wurtzite zinc sulfide, starting prototype: wurtzite; PBE; static relative permittivity: 9.2 [measured: ZnS (sphalerite, F-43m): static permittivity 8.37 (298 K, at 10 kHz)]
Y5Si3C (P6_3/mcm); r2SCAN; theoretical VBM–CBM gap: 0.00 eV
ordered ZnSe0.5S0.5 (P3m1); PW91; average electron effective mass: 0.13 mₑ
WFe7 (Im-3m), [110], [001] shear strain component = +0.75%; MACE-MPA-0 (machine-learned potential); E_strain: 0.263 meV per atom; τ: 0.920 GPa
CrGeTe3 (chromium germanium telluride) (R-3), constrained to the CrSiTe3 lattice; TASK; largest on-site spin moment: 3.283 μ_B [measured: unstrained CrGeTe3 (layered van der Waals crystal, ferromagnetic, R-3): ordered moment 3 μB (single crystal, for Cr, 10 K, magnetization)]
CoFe2Ni (P-6m2); PET-OMat-S (machine-learned potential); volume per atom: 11.2 A^3/atom
rock-salt ZrC (Fm-3m), +3% uniaxial strain along [001]; PET-MAD-S 1.6 (machine-learned potential); E_strain: 14.41 meV per atom; uniaxial tensile stress (negative in compression): 11.20 GPa
ordered AlP0.25Sb0.75 (Cm); PBEsol; theoretical VBM–CBM gap: 0.40 eV
ordered Hf0.5Zr0.5WCr (Imm2); PBE (remark: doubtful: it includes the strain energy of another functional's geometry); E_form: -0.09 eV atom⁻¹
GaIn2ScO6 (R3), ε_biax = -3.6% in the (0001) plane, all other strains zero; SevenNet-l3i5 (machine-learned potential) (remark: without LO-TO splitting); highest optical phonon frequency at Γ: 678 cm^-1
ordered Si0.5Ge0.5 (Imm2); MACE-MPA-0 (machine-learned potential); shear modulus (VRH average): 44.73 GPa; Young's modulus E in the Hill approximation: 112.8 GPa; Poisson's ratio (Voigt–Reuss–Hill average): 0.261; Vickers hardness (empirical model): 6.754 GPa; aggregate compressional wave velocity VP: 5.998 km s⁻¹; transverse acoustic velocity vT in polycrystalline form: 3.411 km s⁻¹
KCsO (F-43m), ε_biax = +1.6% in the (111) plane, all other strains zero; r2SCAN; theoretical minimum direct energy gap: 2.797 eV
ordered InP0.5As0.5 (P-4m2), +2% equibiaxial strain in (100); LDA; c: 6.048 Å; crystallographic density Dx: 5.197 g/cc; ⟨dNN⟩: 2.574 Å; minimum first-shell distance around In: 2.554 Å; distance from indium to the furthest atom in its first coordination sphere: 2.629 Å; (100) out-of-plane strain: -1.337 %
Bi2YO4Cl (P4/mmm), +2.25% [001] uniaxial strain, lateral dimensions fixed; HSE06@PBE; theoretical VBM–CBM gap: 2.53 eV [measured: Bi2YO4Cl (P4/mmm): optical gap 2.5 eV (from a Tauc plot that assumes an indirect gap, at an unstated temperature, by diffuse reflectance, on a powder)]
NiRuGeSi (P2_1), uniaxial strain ε = +1% along [010]; PBEsol; unit-cell edge length a: 4.616 Å; unit cell dimension b: 4.681 Å; c: 4.678 Å; crystallographic density Dx: 8.558 g/cc; ⟨dNN⟩: 2.399 Å; minimum first-shell distance around Si: 2.402 Å
SnZr5N8 (F-43m); vdW-DF-cx (remark: doubtful); hole effective mass mh* harmonically averaged over directions: 0.642 mₑ
wurtzite indium arsenide; GFN1-xTB (tight binding); shear modulus (VRH average): 14.06 GPa; Young's modulus E in the Hill approximation: 38.75 GPa; elastic stiffness constant C11: 72.18 GPa; elastic stiffness constant C12: 45.87 GPa; elastic stiffness constant C13: 37.78 GPa; elastic stiffness constant C33: 90.78 GPa [measured: InAs (F-43m): shear modulus 28 GPa, Young's modulus 74 GPa]
Pb2Sb2O5 (P-3m1); rVV10; crystallographic density Dx: 7.949 g/cc; ⟨dNN⟩: 2.444 Å; unit-cell edge length a: 3.630 Å; c: 13.51 Å; Pb-site bond length averaged over the 6 nearest neighbours: 2.611 Å
ordered AlP0.5Sb0.5 (P-4m2), uniaxial strain ε = -2.4% along [100]; PBE+D3; E_strain: 4.577 meV per atom; uniaxial tensile stress (negative in compression): -2.470 GPa
B2NAs (R3m); MACE-MPA-0 (machine-learned potential); E_form: 0.06 eV atom⁻¹
AlTaO4 (aluminum tantalate) (P-4m2); r2SCAN (remark: doubtful); hole effective mass mh* harmonically averaged over directions: 1.038 mₑ
ordered WSe1.5S0.5 (Cm), +0.8% equibiaxial strain in (001); PET-OMAD-S+D3(BJ) (machine-learned potential); E_strain: 1.996 meV per atom; average of the two in-plane principal stresses (tension taken as positive): 2.128 GPa
InAlAsBi (P3m1); optB88-vdW (remark: without LO-TO splitting); highest optical phonon frequency at Γ: 326 cm^-1
Mn2SrP2O10 (Fddd); r2SCAN; net magnetic moment μ: 0.40 μ_B/atom
Nb2TaVN4 (P3m1), P3m1 atomic arrangement with 9% mixed pairs; LDA; D(E) averaged from about 0.4 eV below to about 0.4 eV above EF: 0.185 states/eV per atom
NbHf5N6 (C2/m), uniaxial strain ε = +2% along [100]; PBEsol; unit-cell edge length a: 10.20 Å; unit cell dimension b: 4.464 Å; c: 6.285 Å; crystallographic density Dx: 13.09 g/cc; ⟨dNN⟩: 2.219 Å; minimum first-shell distance around N: 2.194 Å
InAgB2C2 (P-3m1), 3 GPa; PW91; theoretical VBM–CBM gap: 0.00 eV
CuLuK2I6 (Fm-3m); HSE06; theoretical minimum direct energy gap: 3.088 eV
ordered Mg0.5Cd0.25Zn0.25O (P4/mmm); PBEsol; volume per atom: 10.6 A^3/atom
TiNb2Se6 (R-3); PET-MAD-S 1.6 (machine-learned potential) (remark: doubtful: it includes the strain energy of another functional's geometry); E_form: -1.06 eV atom⁻¹
KCl (potassium chloride); PBE; volume per atom: 32.8 A^3/atom [measured: volume 31.08 Å³/atom (298 K, diffraction)]
TaMoTe4 (P-3m1); rev-vdW-DF2; volume per atom: 26.1 A^3/atom